Simulation summary

LDA+U predicts that rhombohedral BaNi$_2$P$_2$O$_8$ in R$\bar{3}$, #148 (remark: not the ground state) has a largest spin moment on one atom of 1.710 μB. Measurements on it find an ordered moment of 2 μB (for Ni, 4.2 K, neutron diffraction). r2SCAN predicts that Bi substituting for Sb in Zr5Al2Sb in Fmmm (1 in 4) has a substitution energy of 0.89 eV. r2SCAN gives Ga substituting for Ge in ZnCr2GeO6 in R3 (1 in 4) a calculated widest gap near the Fermi level of 2.229 eV and a calculated gap between filled and empty levels of 0.000 eV. HSE06 predicts that the (010) surface of AgInSTe in Cc (8.6 Å film) has an electron affinity of 4.02 eV. r²SCAN+rVV10 predicts that Li substituting for Pd in Sr6PdNi in P-31c (1 in 4) (remark: doubtful: the moment doesn't fit the electron count, so bands are partly filled on this k-mesh) has a calculated gap between filled and empty levels of 0.000 eV. BEEF-vdW predicts that a (11$\bar{2}$0) thin film of ordered Cs$_{0.8}$K$_{0.2}$H (about 9 Å thick (on the ordered crystal's own axes)) has a calculated band gap of 1.75 eV. BEEF-vdW predicts that the (110) surface of monoclinic Pd$_8$SnSb$_2$ in C2/m, #12 (7.8 Å film) (remark: doubtful: it includes the strain energy of another functional's geometry) has a surface energy of 1.14 J/m2. r2SCAN predicts that the point defect $\mathrm{Nb_{Co}}$ in D019 MoCo$_3$ in P6$_3$/mmc, #194 (1 in 18) has a density of states within about 0.4 eV of the Fermi level of 0.787 states/eV per atom, a spin polarisation near the Fermi level of -2.28 %, a net spin moment of the cell of 11.83 μB and a largest spin moment on one atom of 1.099 μB. r²SCAN+rVV10 predicts that the (110) surface of tetragonal Hf$_3$Au$_5$ in P4/mmm, #123 (4.9 Å film) has a density of states within about 0.2 eV of the Fermi level of 0.654 states/eV per atom. HSE06 predicts that the (110) surface of tetragonal TaW$_4$Mo$_5$ in P4/mmm, #123 (8.9 Å film) has a work function of 4.77 eV. r2SCAN predicts that a (001) thin film of Ni$_2$Al$_5$ (about 10 Å thick, with Ga for the outermost Al) has a density of states within about 0.2 eV of the Fermi level of 0.374 states/eV per atom. MACE-MPA-0 (machine-learned potential) predicts that the (001) surface of monoclinic PbAl$_2$TiO$_6$ in C2/c, #15 (8.3 Å film) has a surface energy of 0.79 J/m2.